Calculations on ZrSn₃Se₅Te₃ [P3m1] with r²SCAN (remark: doubtful: the average over energy may be far from the value at the Fermi level itself, and can even change the other way) yield a density of states within about 0.4 eV of the Fermi level of 0.283 states/eV per atom. Experimentally, unstrained MgSiN2 (wurtzite-type superstructure, orthorhombic, Pna21) has a band gap of 5.6 eV (powder, X-ray absorption and emission spectroscopy). Calculations on chalcopyrite MgSiN2 [I-42d] (-1.2% biaxial strain in the (001) plane) with LDA yield a computed band gap of 3.34 eV. With PBEsol, we obtain for delta-tungsten mononitride (+2% equibiaxial strain in (0001)) a strain normal to the (0001) plane of -1.505 %. With r2SCAN+D3(BJ), we obtain for CsSnI₂Br perovskite [P4/mmm] an electron effective mass of 0.07 electron masses. Calculations on an ultrathin sheet of GeSe (germanium selenide) (uniaxial strain εxx = +1.5%, x ∥ shortest lattice vector) with revTPSS yield an electron effective mass of 0.18 electron masses. Calculations on chromium tungsten nitride (CrWN₂) [P6̄m2] with PBEsol (remark: not the ground state; doubtful) yield a formation energy of -0.52 eV per atom. With PBEsol, we obtain for β-SbO2 [C2/c] (-0.8% uniaxial strain along [001]) a hole mass (harmonic mean over directions) of 1.226 m_e, an energy relative to the unstrained cell of 0.453 meV/atom and a uniaxial stress, positive in tension of -1.146 GPa. Calculations on InGaSeTe [P4/mmm] with LDA yield a density of states within about 0.2 eV of the Fermi level of 0.371 states/eV per atom and a mean Fermi velocity of 8.478 10⁵ m/s. Calculations on Zr2Ti2NbN5 [C2/m] (-3% biaxial strain in the (001) plane) with r²SCAN yield a computed band gap of 0.00 eV. With PET-OMat-S (machine-learned potential), we obtain for Sn3Ge2SiN8 [Pm] a volume of 14.5 Å³ per atom. With LDA, we obtain for barium strontium niobium oxide (Ba₃SrNb₂O₉) [P3̄m1] (-1.5% equibiaxial strain in (0001)) an electron effective mass of 0.66 electron masses. With PBE, we obtain for a sheet of BiSbTe3 (-1% biaxial strain in its plane) an electron affinity of 4.13 eV.